DFT results

Crystal, Space group, System, Theory, Computed energy band gap [eV], experimental value
SrHfBi2Sb4, "P4/mmm, #123", -, PBE, 0.0, -
Hf3TiO8, "Amm2, #38", on the lattice of Hf3ZrO8, HSEsol, 4.1, -
demicheleite-(Br) (BiSBr), Pnma, -2% biaxial strain in the (010) plane, PBE+D3(BJ), 1.8, unstrained BiSBr (Pnma): band gap 1.95 eV (experimental value quoted from Springer Materials)
MnFe2Pt3Ni6, Pmm2, +2.4% biaxial strain in the (100) plane, AM05, 0.0, -
defect chalcopyrite CdGa2Se4, -, +1.5% biaxial strain in the (110) plane, HSE06@PBE, 2.1, "unstrained CdGa2Se4 (defect chalcopyrite, I-4): band gap 2.43 eV (298 K)"
CoNiAl3, R3m, -3% biaxial strain in the (0001) plane, PBEsol, 0.0, -
K2CdHgCl6, "P4/mmm, #123", at 4.5 GPa, WC, 0.0, -
In3GaTe2S2, "P3m1, #156", "+1.5% biaxial strain in the (0001) plane, other dimensions held", r2SCAN+D3(BJ), 0.7, -